Simulation summary

HSE06 gives a Bi atom occupying a S lattice site (BiS) in ordered Mg0.25Zn0.75S (P-43m) (site fraction 1/16) (remark: doubtful) a calculated widest gap in the density of states around E_F of 1.134 eV. Experimentally, Mg0.25Zn0.75S (alloy, P63mc) has a band gap of 3.95 eV (film, 300 K, optical transmission).

HSE06 gives zirconium molybdate (C2/m) a calculated widest gap in the density of states around E_F of 4.290 eV and a calculated energy of the lowest unoccupied state relative to the highest occupied state of 4.290 eV.

HSE06 gives ordered In0.5Ga0.5F3 (R-3) a calculated widest gap in the density of states around E_F of 6.901 eV and a calculated energy of the lowest unoccupied state relative to the highest occupied state of 6.901 eV.

HSE06 predicts that a neutral missing B atom (VB) in Al2InBP4 (R3m) (periodic cell with 32 atoms) has a calculated widest gap in the density of states around E_F of 0.264 eV, a calculated energy of the lowest unoccupied state relative to the highest occupied state of 0.000 eV, a total spin moment per cell of 1 μB and a maximum local spin moment of 0.183 μB.

HSE06 gives Hf substituting for Cd in ilmenite CdSnO3 (R-3) (1 in 8) a calculated widest gap in the density of states around E_F of 2.333 eV and a calculated energy of the lowest unoccupied state relative to the highest occupied state of 0.000 eV. Experiment gives undoped CdSnO3 (ilmenite, R-3) a band gap of 3.07 eV.

HISS predicts that TaCl4 (C2/m) has a calculated widest gap in the density of states around E_F of 2.546 eV and a calculated energy of the lowest unoccupied state relative to the highest occupied state of 2.546 eV.

optB88-vdW gives a Br atom occupying a Se lattice site (BrSe) (site 2 of 2) in ordered MoS0.25Se0.5Te1.25 (Cm) (site fraction 1/4) a calculated widest gap in the density of states around E_F of 0.526 eV and a calculated energy of the lowest unoccupied state relative to the highest occupied state of 0.000 eV.

HSE06 gives MoLa2O6 (P2_1/c) a calculated widest gap in the density of states around E_F of 3.919 eV and a calculated energy of the lowest unoccupied state relative to the highest occupied state of 3.919 eV. As measured, MoLa2O6 (I-42m) has a band gap of 3.65 eV (powder, absorption edge from reflection spectrum).

GGA-PBEsol gives a Cd atom occupying an Al lattice site (CdAl) in ordered In0.25Ga0.5Al0.25P (I-4) (site fraction 1/4) a calculated widest gap in the density of states around E_F of 1.384 eV and a calculated energy of the lowest unoccupied state relative to the highest occupied state of 0.000 eV.

HSE12s predicts that a neutral missing Ba atom (VBa) (site 2 of 2) in barium peroxide (Cmce) (periodic cell with 24 atoms) has a calculated widest gap in the density of states around E_F of 3.642 eV, a calculated energy of the lowest unoccupied state relative to the highest occupied state of 0.202 eV, a total spin moment per cell of 2 μB and a maximum local spin moment of 0.347 μB.

M05-2X gives Ti substituting for Ba (9-fold site) in orthorhombic BaSi2 (Pnma) (1 in 8) a calculated widest gap in the density of states around E_F of 3.008 eV, a calculated energy of the lowest unoccupied state relative to the highest occupied state of 3.008 eV, a total spin moment per cell of 2 μB and a maximum local spin moment of 1.659 μB. Measurements on undoped BaSi2 (Pnma) find a band gap of 1.3 eV.

BEEF-vdW gives Sn2Pb5Se2Te5 (Cm) a calculated widest gap in the density of states around E_F of 0.495 eV and a calculated energy of the lowest unoccupied state relative to the highest occupied state of 0.495 eV.